Calculated properties

[r2SCAN+U+rVV10] Mg2NiO3 [C2/m]: largest local moment = 1.69 Bohr magnetons, magnetisation μ0M = 0.00 T, energy advantage of parallel spin alignment over the best alternative arrangement = -2 meV per magnetic atom
[r2SCAN+U] Sr16RhV7O32 [P4/mmm]: largest local moment = 0.77 Bohr magnetons, magnetisation μ0M = 0.00 T, energy advantage of parallel spin alignment over the best alternative arrangement = -35 meV per magnetic atom
[r2SCANh] ZnNiSi2O6 [C2/c] (remark: the magnetic order is undecided): largest local moment = 1.72 Bohr magnetons, magnetisation μ0M = 0.00 T, energy advantage of parallel spin alignment over the best alternative arrangement = -1 meV per magnetic atom
[r2SCAN+U] Ca3Ru2O7 [Cmc2_1]: largest local moment = 1.14 Bohr magnetons, magnetisation μ0M = 0.00 T, energy advantage of parallel spin alignment over the best alternative arrangement = -33 meV per magnetic atom [experimental value: ordered moment 1.73 μB (bilayered Ruddlesden-Popper n=2, field-induced ferromagnetic state, single crystal, for Ru, magnetisation)]
[r²SCAN] CeMg3Pt2 [Pmc2_1] (remark: the magnetic order is undecided): largest local moment = 0.89 Bohr magnetons, magnetisation μ0M = 0.10 T, abs((N_↑ − N_↓)/(N_↑ + N_↓)) at EF = 35 %
[r2SCAN+rVV10] BiFeO [P2/c]: largest local moment = 3.30 Bohr magnetons, magnetisation μ0M = 0.00 T, abs((N_↑ − N_↓)/(N_↑ + N_↓)) at EF = 0.00 %, energy advantage of parallel spin alignment over the best alternative arrangement = -64 meV per magnetic atom
[r²SCAN] Mn6Ga29 [P-1]: largest local moment = 1.81 Bohr magnetons, magnetisation μ0M = 0.00 T, abs((N_↑ − N_↓)/(N_↑ + N_↓)) at EF = 0.00 %
[r2SCAN+U] NaFeTi3O8 [Cm]: largest local moment = 3.88 Bohr magnetons, magnetisation μ0M = 0.00 T, energy advantage of parallel spin alignment over the best alternative arrangement = -94 meV per magnetic atom